DFT results

With PET-OMat-S (machine-learned potential), we obtain for L12 Fe3Ga [Pm-3m] a mean atomic volume of 12.2 Å^3/atom. Experimentally, it has a volume of 12.67 Å³/atom (diffraction).

With PET-OMat-S (machine-learned potential), we obtain for VRe [Imma] a mean atomic volume of 14.1 Å^3/atom.

Calculations on SnBiSe3 [R-3] with vdW-DF2 yield a mean atomic volume of 33.5 Å^3/atom.

Calculations on CaLaY2Te4 [Imma] (Imma ordered phase, 46% dissimilar pairs) with PET-OMat-S (machine-learned potential) yield a mean atomic volume of 31.2 Å^3/atom.

Calculations on TiRu2MoN4 [P-3m1] (at 6 GPa) with mBEEF yield a mean atomic volume of 9.7 Å^3/atom.

Calculations on Sc2IrCoGa4 [Amm2] ((001) plane strained biaxially by -1%) with PBEsol yield a mean atomic volume of 15.6 Å^3/atom.

With PET-OMat-S (machine-learned potential), we obtain for Ti2Fe3Al [P4/mmm] (+1% [001] uniaxial strain) a mean atomic volume of 12.6 Å^3/atom.

With HSE06, we obtain for CuZnGa2 [Cmcm] ((010) plane strained biaxially by -1%) a mean atomic volume of 15.6 Å^3/atom.

With rMS-RPBEl, we obtain for W5Mo [P4/mmm] a mean atomic volume of 15.8 Å^3/atom.

Calculations on BaLaTi2N5 [P4/mmm] (+1.5% [001] uniaxial strain) with BEEF-vdW yield a mean atomic volume of 14.7 Å^3/atom.

Calculations on LiZrIrSn [P-43m] with PET-OMAD-S (machine-learned potential) yield a mean atomic volume of 17.0 Å^3/atom.

With PET-OMat-S (machine-learned potential), we obtain for Ti3Sn [Pm-3m] a mean atomic volume of 18.0 Å^3/atom.

Calculations on CoIrAl2 [I4/mmm] with r²SCAN yield a mean atomic volume of 12.5 Å^3/atom.

With r²SCAN, we obtain for cubic SrSnO3 ((111) plane strained biaxially by -1.5%) a mean atomic volume of 13.2 Å^3/atom. As measured, unstrained SrSnO3 (Pnma) has a volume of 13.07 Å³/atom (diffraction).

Calculations on Na2LiSbSe4 [I-4] with PBEsol (remark: doubtful: it relaxed to a cell whose proportions differ from the given one's by over 8%) yield a mean atomic volume of 26.6 Å^3/atom.

Calculations on C12H8AgN5O3 [C2] (at 4.5 GPa) with HSE06+D3(BJ) yield a mean atomic volume of 9.1 Å^3/atom. In experiments on C12H8AgN5O3 (C2) at ambient pressure, the volume is 11.46 Å³/atom (293 K, diffraction).